cubic perovskite calcium stannate (at 4 GPa) was studied in r2SCAN, where its cell parameter a equals 3.994 Å, its density equals 5.390 g/cm³, its average nearest-neighbour interatomic distance equals 2.162 Å and its mean Ca-site bond distance (CN = 12) equals 2.824 Å. In the lab, CaSnO3 (Pm-3m) at ambient pressure shows a = 3.8 Å (diffraction). In the lab, CaSnO3 (perovskite type, Pnma) at ambient pressure shows a density of 5.572 g/cm³ (X-ray cell volume).